Zr3Nb2O10 (space group C2/m), ε_[100] = -1.6%, uniaxial
functional: PBEsol
E_strained − E_unstrained: 1.413 meV/atom
uniaxial stress (+ tensile, − compressive): -2.867 GPa

WTi3 (space group P2/m)
functional: PET-OMat-S (machine-learned potential)
mean atomic volume: 17 Å^3/atom

β-Si3N4 (space group P63/m), started as P63
functional: PBE0@PBE
computed lowest direct bandgap: 6.674 eV
measured: Si3N4 (c (cubic), Fd-3m): band gap 4.8 eV

ordered In0.5Ga0.5S, free-standing 2D crystal, at the lattice parameters of InGaSe2
functional: HSE06@PBE
computed lowest direct bandgap: 2.132 eV

Si3Ge3N8 (space group Pm)
functional: LDA
computed lowest direct bandgap: 3.147 eV

antiperovskite MgCCo3, ferromagnetic (111) sheets with alternating magnetization
functional: LDA
computed energy band gap: 0.0 eV

SnBiSbSe4 (space group I-4m2)
functional: rSCAN
remark: doubtful: it includes the strain energy of another functional's geometry
formation energy: -0.3 eV atom⁻¹

B6AlSb7 (space group Cm)
functional: PBE
cell length a: 16.76 angstrom
cell length b: 3.814 angstrom
c-axis lattice parameter: 9.400 angstrom
mass per unit volume: 5.632 g/cm3
nearest-neighbor distance averaged over all atoms: 2.317 angstrom
β (conventional cell): 112.1 deg

CoB (space group Pnma), +1% uniaxial strain along [100]
functional: PBEsol
remark: doubtful
D(E) averaged from about 0.2 eV below to about 0.2 eV above E_F: 0.200 states/eV per atom

PtCuAl4 (space group P4/mmm)
functional: MACE-MPA-0 (machine-learned potential)
bulk modulus B: 106 GPa

ordered PbS0.5Se0.5 (space group P4/nmm), initial space group P4/nmm
functional: PBEsol
remark: doubtful: it includes the strain energy of another functional's geometry
formation energy: -0.6 eV atom⁻¹

In3I2Br (space group P-6m2)
functional: PET-OMAD-S (machine-learned potential)
formation energy: -0.5 eV atom⁻¹

MoReS4, sheet
functional: rSCAN
work function φ: 4.7 eV

Sr3CuFe2O6 (space group P4/mmm)
functional: PBEsol
mean atomic volume: 13 Å^3/atom

Sr4PtO6 (space group R-3c), +1% uniaxial strain along [1-100]
functional: PBEsol
mean atomic volume: 15 Å^3/atom
measured: unstrained Sr4PtO6 (R-3c): volume 14.81 Å³/atom (diffraction)

ordered MoS1.5Se0.5 (space group Pmn2_1), +3% (010) biaxial strain
functional: PBE+D3(BJ)
mean atomic volume: 19 Å^3/atom